DFT results

| crystal | space group | system | functional | remark | mean atomic volume [Å³ per atom] | measured |
|---|---|---|---|---|---|---|
| C2 N2 Nb1 Ti5 | No. 5 | (001) plane strained biaxially by +2% | PET-OMat-S (machine-learned potential) | - | 12.2 | - |
| Bi2 Ga2 O9 V2 | No. 55 | - | PBE+U | - | 14.1 | - |
| brownmillerite-type Sr₂In₂O₅ | - | - | SevenNet-0+D3(BJ) (machine-learned potential) | - | 15.8 | volume = 15.46 Å³/atom (diffraction) |
| In2O | Pn-3m | - | GGA-PBE | - | 22.6 | - |
| As1 I1 S1 | No. 62 | - | rev-vdW-DF2 | - | 27.1 | - |
| Al2 N6 Sc3 Y1 | No. 156 | P3m1-ordered, unlike-pair fraction 8% | PET-OMAD-S (machine-learned potential) | - | 10.7 | - |
| Ge2 Si2 Ti3 V1 | No. 47 | - | LDA | - | 14.1 | - |
| Al1 As1 N2 | No. 156 | - | LDA | - | 13.3 | - |
| Mo1 Re1 S2 Se2 | No. 187 | - | PBE+D3(BJ) | - | 18.7 | - |
| rutile MgF2 | P42/mnm | +2% biaxial strain in the (001) plane | GGA-PBE | - | 11.6 | unstrained MgF2 (P42/mnm): volume = 10.73 Å³/atom (diffraction) |
| ordered W₀.₇₅Mo₀.₂₅C | No. 44 | -1.5% [100] uniaxial strain | GGA-PBEsol | - | 10.2 | - |
| IrNi2GeSi2 | Pmm2 | at 4 GPa | GGA-PBEsol | - | 12.3 | - |
| Nb | No. 229 | - | CHGNet 0.3.0 (machine-learned potential) | - | 18.5 | volume = 17.98 Å³/atom (diffraction) |
| Bi1 Nd2 O2 | No. 139 | (001) plane strained biaxially by -1% | SevenNet-l3i5 (machine-learned potential) | - | 22.6 | - |
| Ge2SbAsTe5 | P3m1 | - | optB88-vdW | - | 30.4 | - |
| ordered ZrGe₀.₅Si₀.₅O₄ | No. 12 | - | LAK | - | 10.9 | - |
| ordered Zr₀.₅Hf₀.₅O₂ | No. 115 | P = 6 GPa | r²SCAN | - | 10.8 | - |
| ferroelectric LiTaO₃ | No. 161 | (0001) plane strained biaxially by -1.2% | PET-OMat-S (machine-learned potential) | - | 10.6 | unstrained LiTaO3 (R3c): volume = 10.56 Å³/atom (diffraction) |
| Hf2 Ni2 Sn1 | No. 127 | +0.75% [100] uniaxial strain | PET-MAD-S 1.6 (machine-learned potential) | - | 16.7 | - |
| Al2 In2 N5 Y1 | No. 8 | +1% [010] uniaxial strain | CHGNet 0.3.0+D3(BJ) (machine-learned potential) | - | 13.8 | - |
| Hg2CdTe3 | P3m1 | - | MACE-MPA-0 (machine-learned potential) | - | 37.0 | - |
| LiCl | F-43m | - | vdW-DF | - | 22.4 | LiCl (Fm-3m): volume = 17.00 Å³/atom (diffraction) |
| ordered Sc₀.₈In₀.₂N | No. 166 | (0001) plane strained biaxially by +3% | GGA-PBEsol | - | 11.9 | - |
| Li2Sn5 | P4/mbm | - | r²SCAN | - | 23.4 | volume = 23.56 Å³/atom (diffraction) |
| ordered W₀.₅Mo₀.₅S₁.₅Se₀.₅ | No. 156 | (0001) plane strained biaxially by -1.6% | GFN1-xTB (tight binding) | doubtful: it relaxed to a cell whose proportions differ from the given one's by over 8% | 17.2 | - |
| Ti3GeO8 | Cm | - | GFN1-xTB (tight binding) | doubtful: it relaxed to a cell whose proportions differ from the given one's by over 8% | 10.3 | - |
| Ni3 Pb2 | No. 166 | - | PET-OMat-S (machine-learned potential) | - | 17.1 | - |
| ordered In₀.₅Ga₀.₅Se | No. 23 | (001) plane strained biaxially by +1.5% | r²SCAN | - | 26.6 | - |
| Al1 La1 Ru1 | No. 74 | (001) plane strained biaxially by +0.75% | GGA-PBE | - | 20.3 | - |
| hexagonal Na3Sb | P63/mmc | +0.75% biaxial strain in the (0001) plane | WC | - | 29.7 | unstrained Na3Sb (P63/mmc): volume = 29.48 Å³/atom (diffraction) |
| cubic perovskite CaHfO₃ | No. 221 | P = 9 GPa | PET-OMat-S+D3(BJ) (machine-learned potential) | - | 13.0 | - |
| Na2TaNbO6 | R3 | +1% uniaxial strain along [0001] | PET-OMAD-S (machine-learned potential) | - | 12.0 | - |